crystal & symmetry & system & functional & remark & mean atomic volume [Å3/atom] & measured \\
\hline
lanthanum titanium oxide (La$_4$Ti$_3$O$_{12}$) & R-3 & ε$_{biax}$ = -2.25% in the (0001) plane & PBEsol & - & 12 & unstrained La4Ti3O12 (R-3): volume 12.33 Å³/atom (diffraction) \\
iridium palladium nickel silicide (IrPd$_2$NiSi$_4$) & Pm & - & PBEsol & - & 14 & - \\
Cd2 S1 Se3 Sn2 & R3m & ε$_{biax}$ = +1% in the (10-10) plane & PET-MAD-S 1.6 (machine-learned potential) & - & 25 & - \\
Nb2TiVSi4 & Pmm2 & - & MACE-MPA-0 (machine-learned potential) & doubtful: it relaxed to a cell whose proportions differ from the given one's by over 8% & 15 & - \\
ordered Ba$_{0.5}$Sr$_{0.5}$O & R-3m & ε$_{biax}$ = -1.2% in the (11-20) plane & rigid-ion Morse (force field) & - & 19 & - \\
Hf1 Nb1 O8 Ta1 Zr1 & Cmm2 & [100] axis strained uniaxially by +1% & PET-OMat-S (machine-learned potential) & - & 13 & - \\
TaMo3S8 & Imm2 & +4.5% biaxial strain in the (010) plane & rev-vdW-DF2 & - & 20 & - \\
Ta-Nb-W-Al compound TaNb$_2$W$_4$Al & P4/mmm & ε$_{biax}$ = +2.4% in the (110) plane & r2SCAN & - & 17 & - \\
nickel disilicide (NiSi$_2$) & Fm-3m & at 12 GPa & PBEsol & - & 12 & NiSi2 (Fm-3m) at ambient pressure: volume 13.17 Å³/atom (diffraction) \\
gallium indium arsenide (GaIn$_2$As$_3$) & Cmcm & - & PET-MAD-S 1.6 (machine-learned potential) & doubtful: it relaxed to a cell whose proportions differ from the given one's by over 8% & 26 & - \\
ordered Hf$_{0.4}$Ti$_{0.6}$N & C2/m & [001] axis strained uniaxially by +0.75% & PBE & - & 11 & - \\
La-Ag compound LaAg$_3$ & R-3m & at 12 GPa & PBEsol & - & 19 & - \\
ordered Mg$_{0.5}$Zn$_{0.5}$O & P-6m2 & ε$_{biax}$ = -1.5% in the (10-10) plane & PBEsol & - & 11 & - \\
ordered Sc$_{0.8}$In$_{0.2}$N & I4/mmm & - & SevenNet-l3i5 (machine-learned potential) & - & 12 & - \\
2H-Si$_{0.5}$Ge$_{0.5}$ & - & - & GFN1-xTB (tight binding) & - & 23 & - \\
Fe-Ag compound FeAg & R-3m & ε$_{biax}$ = +1.6% in the (10-10) plane & PBE & - & 15 & - \\
LaAl2Ga2 & P-3m1 & - & SevenNet-l3i5 (machine-learned potential) & - & 23 & - \\
ordered Mg$_{0.8}$Hg$_{0.2}$Te & Imm2 & - & LDA & doubtful: the cell isn't fully relaxed & 33 & - \\
gallium nitride (GaN) & P6$_3$/mmc & - & rev-vdW-DF2 & - & 16 & GaN (P63mc): volume 11.52 Å³/atom (diffraction) \\
Au-Cu compound AuCu & Pmmn & - & PBE & - & 15 & AuCu (P4/mmm): volume 14.39 Å³/atom (diffraction) \\
Pd-Ni compound PdNi & R-3m & relaxed from the CuPt structure type & PBE & - & 13 & - \\
cubic perovskite barium metaplumbate & - & - & PBE & - & 16 & BaPbO3 (C2/m): volume 15.47 Å³/atom (diffraction) \\
TiCoNi2Al2 & Amm2 & -1.6% uniaxial strain along [010] & MACE-MPA-0 (machine-learned potential) & - & 13 & - \\
wurtzite magnesium selenide & P6$_3$mc & - & PBE & - & 27 & - \\